First-principles data

Q: What does r2SCAN give for cubic mercury(I) oxide (Hg₂O) (Pn3̄m)?
A: The volume is 23.3 Å³/atom.

Q: What does PBEsol give for monoclinic Mn₃Fe₄Ni (C2/m)?
A: The volume is 11.0 Å³/atom.

In the lab, InP (F-43m) shows a volume of 25.41 Å³/atom (diffraction).
Q: What does LDA give for zinc-blende indium phosphide (F4̄3m)?
A: The volume is 24.9 Å³/atom.

Q: What does PBE give for rhombohedral Ga₂Al₃N₄As (R3m)?
A: The volume is 13.0 Å³/atom.

Experimentally, SrTiO3 (Pm-3m) at ambient pressure has a volume of 11.91 Å³/atom (diffraction).
Task: estimate the rigid-ion Morse (force field) result for cubic strontium titanate (at p = 16 GPa).
Answer: volume 11.2 Å³/atom

In experiments on InS (Pnnm), the volume is 23.29 Å³/atom (diffraction).
Q: What does SevenNet-0 (machine-learned potential) give for orthorhombic indium monosulfide (Pnnm) (remark: doubtful: it relaxed to a cell whose proportions differ from the given one's by over 8%)?
A: The volume is 25.9 Å³/atom.

Experimentally, unstrained CoF2 (P42/mnm) has a volume of 11.69 Å³/atom (diffraction).
Q: What does r2SCAN+rVV10 give for rutile cobalt(II) fluoride (+1.6% equibiaxial strain in (001))?
A: The volume is 11.6 Å³/atom.

Q: What does PET-OMat-S (machine-learned potential) give for cubic CrFeCoCu (F4̄3m)?
A: The volume is 12.2 Å³/atom.

Q: What does PET-OMat-S (machine-learned potential) give for orthorhombic NbMoO₅ (Amm2) (-1.2% equibiaxial strain in (001))?
A: The volume is 13.9 Å³/atom.

Task: estimate the PET-OMAD-S (machine-learned potential) result for orthorhombic HfTiN (Pmn2₁).
Answer: volume 13.5 Å³/atom

Q: What does PBEsol give for Al2B2N3Sb (Amm2)?
A: The volume is 14.2 Å³/atom.

As measured, unstrained Mg2As2O7 (C2/m) has a volume of 11.77 Å³/atom (diffraction).
Q: What does PBEsol give for thortveitite-type magnesium pyroarsenate (ε_[100] = +1.6%, uniaxial)?
A: The volume is 12.0 Å³/atom.

Q: What does MACE-MPA-0 (machine-learned potential) give for tetragonal Sr₂NbSnO₆ (P4/mmm) (at p = 4 GPa)?
A: The volume is 13.5 Å³/atom.

When unstrained LaAs (Fm-3m) is measured, the volume is 28.72 Å³/atom (diffraction).
Task: estimate the PBE+D3(BJ) result for rock-salt lanthanum arsenide (ε_[110] = +1.5%, uniaxial).
Answer: volume 28.9 Å³/atom

Q: What does PET-OMat-S (machine-learned potential) give for orthorhombic ordered W₀.₅Mo₀.₅ (Cmme) (at p = 6 GPa)?
A: The volume is 15.6 Å³/atom.

Task: estimate the PBEsol result for tetragonal NaYSn₂O₆ (P4/mmm).
Answer: volume 12.9 Å³/atom

In experiments on Sn (I41/amd), the volume is 27.05 Å³/atom (diffraction).
Q: What does r2SCAN give for cubic tin (Sn) (I4̄3d) (remark: doubtful)?
A: The volume is 27.6 Å³/atom.

Q: What does r2SCAN give for Ga3Al3N3As2P (P31m) (-3.6% biaxial strain in the (0001) plane)?
A: The volume is 15.3 Å³/atom.

Task: estimate the PET-OMat-S (machine-learned potential) result for Ta3V8W (R3m).
Answer: volume 14.9 Å³/atom

Task: estimate the SevenNet-l3i5 (machine-learned potential) result for rhombohedral SnTiC₂ (R3̄m) (at p = 1.5 GPa).
Answer: volume 11.7 Å³/atom

Task: estimate the PET-OMAD-S (machine-learned potential) result for rhombohedral In₂Al₂SbAs₃ (R3m).
Answer: volume 27.1 Å³/atom

Q: What does MACE-MPA-0 (machine-learned potential) give for rhombohedral ordered Sn₀.₆Ge₀.₃Si₀.₁ (R3m) (+1.6% equibiaxial strain in (0001))?
A: The volume is 30.7 Å³/atom.

Q: What does PBE give for tetragonal LiMnF₄ (I4₁/amd) (remark: not the ground state)?
A: The volume is 11.8 Å³/atom.

Experimentally, unstrained ZrN (Fm-3m) has a volume of 11.99 Å³/atom (diffraction).
Task: estimate the LDA result for rock-salt ZrN (Fm-3m) (-3% biaxial strain in the (001) plane).
Answer: volume 11.0 Å³/atom